Simulation summary

formula  space group  case  theory  remark  result  experiment
Au (gold)  -  -  PET-MAD-S 1.6 (machine-learned potential)  -  shear modulus (Hill average) 22.07 GPa; Young's modulus (Hill average) 62.33 GPa; elastic constant C11 140.4 GPa; elastic constant C12 106.7 GPa; elastic constant C44 26.44 GPa; Poisson's ratio (Hill average) 0.412  shear modulus 27.8 GPa (298 K), Young's modulus 77 GPa (293 K), C11 201.6 GPa (single crystal, 0 K), C12 157 GPa (fcc), C44 42 GPa (fcc), Poisson's ratio 0.44 (293 K)
Ga6TeSe3S2  Cm, No. 8  two-dimensional (2D) nanosheet, layer number N = 1  PBE+D3(BJ)  doubtful  ionization energy 5.94 eV  -
ordered Mg2Si0.75Ge0.25  Pm-3m, No. 221  -  WC  doubtful: the gap is so narrow that the bands may be inverted  electron effective mass 0.21 electron masses  -
CdZn3S4  P3m1  (11-20) surface, 5.9 Å film  PBE+D3(BJ)  -  ionization energy 6.01 eV  -